{"formula": "Cs2NaSbF6", "sg": "No. 225", "xc": "r²SCAN", "volume per atom [Å^3/atom]": 18.7}
{"formula": "Na2Te2", "sg": "No. 194", "xc": "HSE06", "theoretical smallest valence-to-conduction band separation at the same k-point [eV]": 0.90}
{"formula": "Ir2S3", "sg": "No. 60", "xc": "r²SCAN+rVV10", "formation energy per atom [eV/atom]": -0.52, "expt.": "formation enthalpy -240 kJ/mol (298 K, thermochemical tables)"}
{"formula": "V4Os3Si", "sg": "Im-3m", "xc": "r²SCAN", "volume per atom [Å^3/atom]": 13.5}
{"formula": "layered antiperovskite Li7O2Br3", "sg": "I4/mmm", "xc": "r²SCAN", "formation energy per atom [eV/atom]": -1.84}
{"formula": "TiNi6Ge", "sg": "No. 123", "xc": "r²SCAN", "magnetization M [Bohr magnetons per atom]": 0.00}
{"formula": "PdSe2Br6", "sg": "P-1", "xc": "r²SCAN+rVV10", "crystal lattice energy [kJ/mol]": 175.0}
{"formula": "KBaPO4", "sg": "No. 82", "xc": "GGA-PBE", "volume per atom [Å^3/atom]": 18.7, "expt.": "KBaPO4 (Pnma): volume 15.55 Å³/atom (diffraction)"}
{"formula": "Na2Mn2Cl7", "sg": "C2/m", "xc": "r²SCAN+U", "largest local moment [μB]": 4.16, "J_s [T]": 0.40, "magnetic energy difference ΔE = E_other − E_FM (lowest-energy other order) [meV per magnetic atom]": 1}
{"formula": "Cs2RhH5", "sg": "No. 63", "xc": "r²SCAN", "formation energy per atom [eV/atom]": -0.25}
{"formula": "CsAgCrF6", "sg": "Imma", "xc": "r²SCAN+rVV10", "largest local moment [μB]": 2.09, "J_s [T]": 0.16, "magnitude of the spin polarisation of the Fermi-level density of states [%]": 100, "magnetic energy difference ΔE = E_other − E_FM (lowest-energy other order) [meV per magnetic atom]": 17}
{"formula": "Ba3TaVO8", "sg": "P-3", "xc": "r²SCAN", "formation energy per atom [eV/atom]": -3.22}
{"formula": "CrBO3", "sg": "No. 15", "xc": "GGA-PBE", "largest local moment [μB]": 2.29, "J_s [T]": 0.00, "magnetic energy difference ΔE = E_other − E_FM (lowest-energy other order) [meV per magnetic atom]": -64}
{"formula": "wurtzite CdS", "sg": "P63mc", "xc": "DD-RSH-CAM with spin-orbit coupling", "theoretical bandgap energy [eV]": 2.84, "expt.": "band gap 2.4 eV (greenockite)"}
{"formula": "NaNbSe2", "sg": "No. 194", "xc": "derived from r²SCAN and from the RPA on formation and cohesion (on PBE's orbitals)", "formation-energy correction from the random phase approximation [eV/atom]": 0.00}
{"formula": "RbCdGeAs2", "sg": "No. 2", "xc": "r²SCAN+rVV10", "mass density [g/cm3]": 5.12, "E_hull (compound itself excluded from the hull) [meV/atom]": -31, "cohesive energy E_c [eV/atom]": 2.87}
{"formula": "Lu12Pd7", "sg": "No. 204", "xc": "r²SCAN", "formation energy per atom [eV/atom]": -0.62}
{"formula": "MnPS4", "sg": "No. 11", "xc": "r²SCAN+rVV10", "volume per atom [Å^3/atom]": 21.1}
{"formula": "inverse perovskite La3SnN", "xc": "GGA-PBE", "magnetization M [Bohr magnetons per atom]": 0.00}
{"formula": "Cs2VCl6", "sg": "I4/mmm", "case": "bands: r2scan, kelvin: 600", "xc": "r²SCAN+DMFT on the frontier bands at 600 K, paramagnetic", "E_g from paramagnetic frontier-band DMFT [eV]": 3.1, "long-lived local moment along one axis from paramagnetic DMFT on the frontier bands [μB]": 1, "instantaneous local magnetic moment along one axis from DMFT on the frontier bands [μB]": 1}
{"formula": "As2O3", "sg": "No. 2", "xc": "r²SCAN+D4", "theoretical bandgap energy [eV]": 3.87, "expt.": "As2O3 (phase not stated): band gap 4.0 eV (approximate value)"}
{"formula": "CoZr4S8", "sg": "No. 6", "xc": "r²SCAN", "remark": "the magnetic order is undecided", "largest local moment [μB]": 1.83, "J_s [T]": 0.04}
{"formula": "TiMnRh2", "sg": "Fm-3m", "xc": "GGA-PBE", "largest local moment [μB]": 3.75, "J_s [T]": 0.96, "magnitude of the spin polarisation of the Fermi-level density of states [%]": 30, "magnetic energy difference ΔE = E_other − E_FM (lowest-energy other order) [meV per magnetic atom]": 38}
{"formula": "Ho2(BF4)3F3", "sg": "No. 161", "xc": "HSE06", "remark": "4f moments left out", "magnetization M [Bohr magnetons per atom]": 0.00}